Calculated properties

formula, space group, theory, remark, result, measured
CsCl-type cesium auride, -, DFT-r2SCAN, -, atomic volume 39 A^3/atom, volume 38.71 Å³/atom (diffraction)
InAs (indium(III) arsenide), -, DFT (LDA), -, atomic volume 27 A^3/atom, volume 27.79 Å³/atom (diffraction)
orthorhombic perovskite samarium scandate, -, DFT-PBE, 4f levels left out, computed min. direct gap 4.41 eV, "SmScO3 (Pnma): band gap 5.55 eV (film, ellipsometry)"
olivine-type lithium nickel phosphate, -, HSEsol, -, ΔEf -2.3 eV atom⁻¹, -
K3CdB5O10, P21/c, DFT-r2SCAN, -, cohesive energy E_coh 5.72 eV atom⁻¹, -
Ru2TiSi, Fm-3m, vdW-DF-cx, -, a 5.950 angstrom, "a = 5.96 Å (L2_1, powder, XRD Rietveld refinement)"
CeCoIn5, P4/mmm, optB88-vdW, in its own antiferromagnetic order, magnetic moment 0.0 Bohr magnetons per atom, -
Pb2MnO4, P-421c, revPBE+D3, -, a 12.839 angstrom; cell parameter along the c axis 5.167 angstrom, "a = 12.773, c = 5.142 Å (diffraction)"
hexagonal rhenium diboride, -, r²SCAN+D4, -, atomic volume 9 A^3/atom, volume 9.08 Å³/atom (diffraction)
RbY(TeO3)2, Pnma, DFT-PBE, -, a 13.940 angstrom; b 6.083 angstrom; cell parameter along the c axis 9.179 angstrom, "a = 13.728, b = 6.041, c = 8.632 Å (298 K, diffraction, on the paper's own axes)"
AlB2-type vanadium diboride, -, BLYP, -, incompressibility 260 GPa, bulk modulus 322 GPa
scheelite-type NaIO4, I41/a, DFT-PBEsol, -, ion-clamped dielectric constant 3.31, -
WOCl4 (tungsten(VI) oxytetrachloride), I4, DFT-r2SCAN, -, highest Γ phonon frequency (with NAC) 922 cm⁻¹, -
Na2CdGe2Se6, Cc, r²SCAN+D3, -, a 7.529 angstrom; b 13.206 angstrom; cell parameter along the c axis 12.102 angstrom; angle β between lattice vectors a and c 98.44 deg, -
K2CuNbS4, Fddd, RPBE, -, atomic volume 30 A^3/atom, volume 26.50 Å³/atom (diffraction)
HT-LCO, -, revPBE, the highest of several in any direction, zone-centre longitudinal optic mode frequency 600 cm⁻¹, -